Calculated properties

orthorhombic ordered GaP0.8As0.2 (space group No. 44) was studied in GFN1-xTB (tight binding), where its bulk modulus equals 67 GPa.
W3NbSi2C6 (space group P3m1) was studied in MACE-MPA-0 (machine-learned potential), where its volume equals 12.1 Å³ per atom.
Within r2SCAN, orthorhombic Cd3BeTe4 (space group No. 38) is found to have a lowest optical phonon at the zone centre (negative if imaginary) of 26.44 cm⁻¹, a mean lattice thermal conductivity at 300 K of 3.550 W/(m K) and a mean lattice thermal conductivity at 300 K with a single isotope of each element of 3.612 W/(m K).
defect chalcopyrite manganese thiogallate was studied in HSE06, where its volume equals 22.3 Å³ per atom. Experimentally, MnGa2S4 (C2/c) has a volume of 20.77 Å³/atom (diffraction).